Calculated properties

At the DFT (PBEsol) level, a neutral carbon-site vacancy (next to 5 Ti and 1 V) in monoclinic Ti5VC3N3 (No. 6) (24-atom cell) shows a density of states within about 0.4 eV of the Fermi level of 0.417 states/eV per atom. At the DFT (PBEsol) level, lithium substituting for nickel in tetragonal W6PtNi (No. 123) (1 in 4) shows a density of states within about 0.4 eV of the Fermi level of 0.749 states/eV per atom. According to HSE06 hybrid DFT, SrV3O8 (C2/m) (remark: doubtful) has a calculated band gap of 1.79 eV. At the HSE06 hybrid DFT level, orthorhombic Li3NbO4 (No. 31) shows a lattice constant a of 6.494 Å, a lattice constant b of 5.597 Å, a lattice constant c of 4.942 Å, a density of 3.286 g/cm³, a mean distance to the nearest neighbour of 1.887 Å and a shortest distance between two atoms of 1.843 Å. At the r2SCAN+D3(BJ)-ATM level, tetragonal MgSc3Ru2 (No. 123) shows a volume of 18.6 Å³/atom. According to DFT (PBEsol), the (010) monoclinic CuHg2InSe4 surface (No. 8) (6.3 Å film) has an ionization potential of 5.01 eV. At the GAM level, tetragonal ordered Rb0.5Na0.5MgBi (No. 99) shows a bulk modulus of 14 GPa. According to MS-PBEl, monoclinic ordered Hf0.5Ti0.5TaCr (No. 12) has a density of states within about 0.4 eV of the Fermi level of 0.950 states/eV per atom. According to PBEsol+DMFT, vanadium substituting for chromium in cubic CrCu7 (No. 225) (1 in 4) has a largest lasting moment of a d shell in the paramagnet of 4.042 μB and a largest instantaneous moment of a d shell of 4.162 μB. According to PET-OMat-S (machine-learned potential), a neutral S-on-Tl antisite in Fe2TlS2 (I4/mmm) (25-atom cell, from the pure elements) has a formation energy of -0.33 eV. According to DFT (PBEsol), the (010) monoclinic Ge6SiC surface (No. 8) (9.4 Å film) has a work function of 4.53 eV. At the r2SCAN meta-GGA level, neutral platinum on the palladium site (site 2 of 2) in monoclinic Ba8Pt2Pd3 (No. 12) (26-atom cell, from the pure elements) shows a formation energy of -0.76 eV. According to r2SCAN meta-GGA, the (111) cubic CrRh3 surface (No. 221) (6.5 Å film) has a work function of 4.81 eV. At the HSE06 hybrid DFT level, CdAl4Sb3AsSe (Pm) (remark: doubtful: it includes the strain energy of another functional's geometry) shows a formation energy of -0.44 eV/atom. According to HISS, orthorhombic CoRu2PtNi3 (No. 44) has a density of states within about 0.4 eV of the Fermi level of 0.351 states/eV per atom, a spin polarisation near the Fermi level of -31.96 % and a largest spin moment on one atom of 2.136 μB. At the DFT (PBEsol) level, a neutral indium-site vacancy (site 2 of 4) in rhombohedral In4Al3P6As (No. 160) (42-atom cell, from the pure elements) shows a formation energy of 4.04 eV. At the PBEsol+DMFT level, monoclinic FeTeSe (No. 10) shows a largest lasting moment of a d shell in the paramagnet of 0.208 μB and a largest instantaneous moment of a d shell of 1.620 μB. According to r2SCAN meta-GGA, monoclinic Sc3PTe (No. 11) has a shortest distance between two atoms of 2.613 Å. According to TPSS, rhombohedral ordered MgZr0.5Ti0.5O3 (No. 146) (remark: doubtful: it includes the strain energy of another functional's geometry) has a formation energy of -3.08 eV/atom. According to r2SCAN+rVV10, monoclinic ordered GeSe0.75S0.25 (No. 8) has a volume of 25.7 Å³/atom. At the DFT (PBEsol) level, cadmium substituting for zinc in ZnSe (1 in 27) shows a calculated widest gap near the Fermi level of 1.186 eV and a calculated gap between filled and empty levels of 1.186 eV. In experiments on undoped ZnSe (F-43m), the band gap is 2.69 eV (direct). At the r2SCAN meta-GGA level, a neutral Zn vacancy in Ir3Zn (P-6m2) (36-atom cell) shows a mean outward shift of the defect site's first shell of neighbours of -0.046 Å and a largest shift of a host atom of 0.099 Å. At the BEEF-vdW level, cubic HoIn3 (No. 221) shows a volume of 26.2 Å³/atom. In the lab, HoIn3 (Pm-3m) shows a volume of 23.91 Å³/atom (diffraction). At the HISS+SOC level, the (100) tetragonal AgZnAsO4 surface (No. 82) (5.0 Å film) shows a calculated smallest direct gap of 4.771 eV. At the rVV10 level, a neutral niobium-site vacancy in monoclinic NbOCl2Br (No. 5) (30-atom cell) (remark: doubtful: the result may have an error that comes from the set-up or the analysis) shows a mean outward shift of the defect site's first shell of neighbours of -0.152 Å. At the SevenNet-l3i5 (machine-learned potential) level, a neutral Ga-on-Ir antisite (site 2 of 3) in Y2Ir4GaGe3 (P-4m2) (30-atom cell, from the pure elements) shows a formation energy of 1.13 eV. At the r2SCAN meta-GGA level, trigonal LaY2Ga6 (No. 162) shows a density of states within about 0.4 eV of the Fermi level of 0.399 states/eV per atom. At the r2SCAN+D3(BJ)-ATM level, the (010) orthorhombic Sc2BiSbO8 surface (No. 65) (6.9 Å film) shows a surface energy of 0.80 J/m2. According to DFT (PBEsol), the (110) surface of Ir4Rh4Ni (I4/mmm) (11.3 Å film) has a surface energy of 2.93 J/m2. At the DFT (PBEsol) level, a neutral rhodium-site vacancy (site 1 of 2) in rhombohedral MgRh2BiO6 (No. 146) (40-atom cell) (remark: doubtful: the average over energy may be far from the value at the Fermi level itself, and can even change the other way) shows a density of states within about 0.4 eV of the Fermi level of 0.375 states/eV per atom. According to PET-OMat-S (machine-learned potential), a neutral Cs vacancy in Cs2NaMnH6 (P-3m1) (30-atom cell, from the pure elements) has a formation energy of 0.79 eV. According to r2SCAN meta-GGA, tetragonal Bi8O8Te3S (No. 123) has a density of 9.293 g/cm³, a mean distance to the nearest neighbour of 2.545 Å, a lattice constant a of 5.599 Å, a lattice constant c of 12.63 Å, a mean distance from S to its 20 nearest neighbours of 3.603 Å and a mean distance from Te to its 20 nearest neighbours of 3.651 Å.